First-principles data

At the DFT-PBEsol level, K3RbFr2H6 in Cm shows a mean electronic relative permittivity of 3.258 and a long-wavelength refractive index (mean over directions) of 1.805.
According to DFT-PBEsol, ZrNi$_2$Cu$_3$ in No. 191 has an elastic constant C33 of 305.4 GPa, an elastic constant C44 of 63.02 GPa, a Poisson's ratio (Hill average) of 0.310, a longitudinal speed of sound in a polycrystal of 5.709 km/s, a transverse speed of sound in a polycrystal of 2.998 km/s and an elastic Debye temperature of 425.6 K.
According to DFT-r2SCAN, TaNb$_2$IrNi$_2$ in No. 139 has a density of states within about 0.4 eV of the Fermi level of 0.895 states/eV per atom, a highest zone-centre vibration of the computed cell of 244.9 cm⁻¹ and an energy of mixing from Nb3IrNi2 and Ta3IrNi2 in the P4/mmm structure of -1.825 meV/atom.
According to DFT-r2SCAN, Ta$_3$Ru in No. 225 (at the lattice parameters of Ta$_3$Nb) has a resistivity at 300 K of 13.8 μΩ cm.
According to DFT-r2SCAN, HgSe in No. 160 (remark: without LO-TO splitting) has a highest zone-center phonon of 171 cm-1. Experimentally, HgSe (F-43m) has a highest zone-centre phonon of 133 cm⁻¹ (90 K, Raman scattering).
According to DFT (LDA), Hg$_3$ZnSTe$_3$ in No. 160 (remark: without LO-TO splitting) has a highest zone-center phonon of 279 cm-1.
At the PET-OMat-S (machine-learned potential) level, Al4P3As in P-4m2 (+0.8% uniaxial strain along [100]) shows a volume of 21.6 Å³/atom.
According to DFT (LDA), YZn$_4$Ag in No. 216 has a volume of 15.4 Å³/atom.
According to DFT-r2SCAN, ZrSi2CGe2 in Imm2 (+3% biaxial strain in the (100) plane) (remark: doubtful) has an energy relative to the unstrained cell of 21.54 meV/atom.
At the BLYP+U level, PuCl$_3$ in No. 176 (remark: doubtful) shows a density of states within about 0.2 eV of the Fermi level of 1.127 states/eV per atom and a spin polarisation near the Fermi level of 100 %.
According to DFT-PBEsol, KRbAgRhF$_6$ in No. 216 has a mean electronic relative permittivity of 3.608, a long-wavelength refractive index (mean over directions) of 1.900 and a birefringence (extraordinary less ordinary index) of 0.000.
According to DFT-HSE06, Li$_2$Ga in No. 63 (uniaxial strain ε = +2% along [010]) (remark: without LO-TO splitting) has a highest zone-center phonon of 409 cm-1.